First-principles data

With DFT (r2SCAN), we obtain for Al₂CuLiS₄ in Pc, #7 an electrons' distance to the next band at their edge of 0.69 eV, a holes' least distance to the next band, among the states near their edge of 0.00 eV, a hole mass in the lightest direction of 3.15 mₑ, a hole mass in the heaviest direction of 12.14 mₑ, a distance from the holes' edge to the other spin's of 0.00 eV and a holes' distance to the next band at their edge of 0.17 eV.
Calculations on O₃Sb₂ in Cmcm, #63 with DFT (r2SCAN) yield a net magnetic moment of 0.00 μB per atom.
Calculations on a neutral tellurium monovacancy in Te₂₀Tm₁₃ in P2/m, #10 (Te-rich) with r2SCAN+rVV10 yield a formation energy of 1.00 eV.
Calculations on Li2Mg5Ti3O5N3F2 in P4/mmm with r2SCAN+rVV10 yield a volume of 9.1 Å³ per atom.
Calculations on CdI2-type IrTe₂ with DFT-PBEsol yield a shear modulus of 29 GPa and a Young's modulus of 76 GPa.
With r2SCAN+rVV10, we obtain for wurtzite MgTe an electrons' distance to the next band at their edge of 0.41 eV, a holes' least distance to the next band, among the states near their edge of 0.00 eV, a hole mass in the lightest direction of 0.90 mₑ, a hole mass in the heaviest direction of 1.74 mₑ, a distance from the holes' edge to the other spin's of 0.00 eV and a holes' distance to the next band at their edge of 0.03 eV.
Calculations on Co₃SbTe₂ in Cmcm, #63 with DFT (r2SCAN) yield a largest atomic moment of 1.50 μB, a magnetisation of 0.42 T, a size of the spin polarisation at Fermi level of 5 % and a lead of parallel spins over the best other order of 13 meV per magnetic atom.
With r2SCAN+rVV10, we obtain for BiF₆In in Pmc2₁, #26 a bulk modulus of 96 GPa.
With DFT (r2SCAN), we obtain for GdLi₂NO₃Si in Cm, #8 a volume of 10.3 Å³ per atom.
Calculations on CoCs₂F₆ in Fm3̄m, #225 with r2SCAN+U yield a formation energy of -2.52 eV per atom.
Calculations on In₂S₄Zn in P4₁22, #91 with r2SCAN+rVV10 yield a net magnetic moment of 0.00 μB per atom.
Calculations on NaCdInI3Br in Pnma with DFT (r2SCAN) yield a density of 4.79 g/cm³ and a cohesive energy of 2.33 eV/atom.
With r2SCAN+rVV10, we obtain for the AuCs₂H₂(213) surface in I4/mmm, #139 a work function of 1.89 eV.
With DFT (r2SCAN), we obtain for the BHf₅Si₃(101̄2) surface in P6₃/mcm, #193 a work function of 3.97 eV.
Calculations on the (100) surface of CuRh2Se2S2 in F-43m with RPBE yield an adsorption energy of H by RPBE of 0.00 eV.
Calculations on the C₂TaTi(101̄4) surface in R3̄m, #166 with DFT (r2SCAN) yield a work function of 3.75 eV.
Calculations on CeO₄Th in Cmmm, #65 with hybrid DFT (HSE06) yield a net magnetic moment of 0.00 μB per atom.
With DFT (r2SCAN), we obtain for GaS in R3m, #160 a volume of 22.6 Å³ per atom. In the lab, GaS (P63/mmc) shows a volume of 21.57 Å³/atom (diffraction).
With DFT (r2SCAN), we obtain for CoNi₂Re in Cmcm, #63 a net magnetic moment of 0.00 μB per atom.
Calculations on Al₁₅In₁₇O₄₈ in P1̄, #2 with DFT (r2SCAN) yield a volume of 10.0 Å³ per atom.
Calculations on BBa₃O₃P in P6₃/mmc, #194 with DFT (r2SCAN) yield a net magnetic moment of 0.00 μB per atom.
Calculations on Bi₂CoNi₂S₂ in C2/m, #12 with r2SCAN+rVV10 yield a bulk modulus of 69 GPa.
Calculations on EuPd₆Y in P4/mmm, #123 with DFT (r2SCAN) yield a shear modulus of 49 GPa and a Young's modulus of 130 GPa.
Calculations on sulfur-site phosphorus in CdMgS₄Zn₂ in P4̄m2, #115 with the study of a defect (r2SCAN, against HSE06's band edges, with one trapped carrier's self-interaction removed) yield a defect's formation energy in mid-gap, under the growth that favours it of 0.97 eV.